Formula & Space group & System & experiment & Theory & Remark & Result \\
\hline
SnGeSeTe & R3m & (11-20) surface, 6.4 Å film & - & DFT (PBE) & - & calculated smallest direct gap 0.891 eV \\
CoNi₃Al₄ & Im3̄m, #229 & - & - & DFT (PBEsol) & - & bulk modulus 175 GPa \\
Sc₃In₂GaN₆ & P3m1, #156 & - & - & DFT (PBEsol) & - & bulk modulus 137 GPa \\
SnSSe & P3m1 & sheet, 4 layers & - & PBE0@PBE & doubtful & ionization energy 7.06 eV \\
HfSiC2 & P3m1 & (11-20) surface, 5.0 Å film & - & DFT (PBEsol) & - & calculated smallest direct gap 0.602 eV \\
ordered InP₀.₇₅As₀.₂₅ & R3m, #160 & neutral point defect In_P (site 1 of 3), simulation box of 32 atoms & - & DFT (r2SCAN) & doubtful & net spin moment of the cell 0.222 μB; largest spin moment on one atom 0.033 μB \\
SrPbTi₂O₆ & Fm3̄m, #225 & - & - & DFT (r2SCAN) & doubtful & hole mass (harmonic mean over directions) 1.392 m_e \\
FeAl2B6 & C2/m & - & - & DFT (PBE) & - & density of states within about 0.4 eV of the Fermi level 0.241 states/eV per atom; spin polarisation near the Fermi level -20.14 %; largest spin moment on one atom 2.045 μB \\
HfZrGeTiO₈ & P2, #3 & - & - & DFT (r2SCAN) & doubtful & mean electron effective mass 1.36 m_e \\
cubic perovskite CsCaF3 & Pm-3m & - & bulk modulus 50.9 GPa (from measured elastic constants) & DFT (PBE) & - & bulk modulus 47 GPa \\
CrB-type CaSi(001) surface & - & thickness t = 3.9 Å & - & RPBE & - & work function 2.71 eV \\
Cd₃SSeTe & P3m1, #156 & neutral point defect Cdᵢ, 24-atom supercell, -1.5% in-plane biaxial strain, (0001)-oriented in the ordered crystal's frame, pure-element reservoirs & - & PET-OMat-S+D3(BJ) (machine-learned potential) & - & formation energy 1.72 eV \\
MgZnSi₂O₆ & R3, #146 & - & - & MACE-MPA-0 (machine-learned potential) & - & elastic constant C44 55.94 GPa; highest zone-centre vibration of the computed cell 749.5 cm⁻¹; Poisson's ratio (Hill average) 0.285; longitudinal speed of sound in a polycrystal 8.253 km/s; transverse speed of sound in a polycrystal 4.524 km/s; elastic Debye temperature 717.1 K \\
Ga₂S₂Te(100) surface & I4₁md, #109 & thickness t = 7.2 Å & - & PBE+D3(BJ) & - & ionization energy 5.15 eV \\
GaAlO₃ & Cm, #8 & point defect N_O (next to 1 Al and 2 Ga), 1 in every 18 substituted & GaAlO3 (alloy, R-3c): band gap 6.45 eV (film, XPS energy-loss onset) & HSE06@PBE & - & calculated widest gap near the Fermi level 3.432 eV; calculated gap between filled and empty levels 3.432 eV; net spin moment of the cell 1 μB; largest spin moment on one atom 0.291 μB \\
Cu₃PS₄ & Pmn2₁, #31 & neutral point defect Hᵢ, vs. pure elements, 32 atoms/cell & - & PBE+D3(BJ) & doubtful: it includes the strain energy of another functional's geometry & formation energy 1.31 eV \\
Ga₂AlP₂As(112̄0) surface & P3m1, #156 & thickness t = 5.9 Å & - & HSE06@PBE & - & calculated smallest direct gap 1.231 eV \\
TiIrSi₂ & P2₁/m, #11 & - & - & DFT (PBEsol) & - & density of states within about 0.2 eV of the Fermi level 0.535 states/eV per atom \\
Y₂O₂Te & I4/mmm, #139 & neutral point defect V_O, vs. pure elements, 25 atoms/cell & - & MACE-MPA-0 (machine-learned potential) & - & formation energy 6.24 eV \\
W₂B & I4/mcm, #140 & neutral point defect V_B, simulation box of 24 atoms & - & DFT (r2SCAN) & - & mean outward shift of the defect site's first shell of neighbours -0.031 Å; largest shift of a host atom 0.056 Å \\
Al₂InGaTeSe₃ & - & point defect Pb_Al (next to 1 Ga and 3 Se) in a sheet, 1 in every 8 substituted & - & r²SCAN+rVV10 & doubtful & work function 4.99 eV \\
Ti₅TaAl₂C₄ & P3m1, #156 & point defect Zn_Al (next to 6 Al, 3 Ta and 3 Ti), with 25% zinc & - & RPBE & - & density of states within about 0.4 eV of the Fermi level 0.360 states/eV per atom \\
SnGeSSe3 & Pm & - & - & hybrid DFT (HSE06) & - & calculated band gap 0.77 eV \\
ordered NbAs₀.₅P₀.₅(010) surface & Pc, #7 & thickness t = 9.6 Å & - & DFT (PBEsol) & - & mean distance to the nearest neighbour 2.494 Å; distance between the film's outermost nuclei 8.705 Å; shortest distance between two atoms 2.383 Å \\
2H-AlN(101̄0) surface & - & thickness t = 10.8 Å & AlN (P63mc): electron affinity 1.9 eV & DFT (PBE) & - & electron affinity 3.01 eV \\
Al₄B₄N₇As & Pm, #6 & point defect C_N (site 2 of 7), with 7.14% carbon & - & r²SCAN+rVV10 & doubtful: the k-mesh, or the interpolation on it, may be too coarse & density of states within about 0.4 eV of the Fermi level 0.035 states/eV per atom \\
ZrSn2Se6 & - & sheet & - & DFT (PBEsol) & - & ionization energy 5.83 eV \\
HfTiTe4 & P-3m1 & neutral Te vacancy (next to 3 Hf), 24-atom cell & - & r²SCAN+rVV10 & - & density of states within about 0.4 eV of the Fermi level 0.433 states/eV per atom \\
AuCu₃Sn₄ & C2/m, #12 & - & - & DFT (PBEsol) & - & lattice constant a 12.49 Å; lattice constant b 4.194 Å; lattice constant c 7.221 Å; density 9.252 g/cm³; mean distance to the nearest neighbour 2.590 Å; β of the conventional cell 125.1 ° \\
MgCdZn4O6 & P3m1 & - & - & DFT (PBEsol) & - & bulk modulus 131 GPa \\
KRb₃Ta₄O₁₂ & Cm, #8 & - & - & SevenNet-l3i5 (machine-learned potential) & - & bulk modulus 63 GPa \\
TaMo & Cmmm & (100) surface, 8.0 Å film & - & DFT (PBEsol) & - & calculated band gap 0.00 eV \\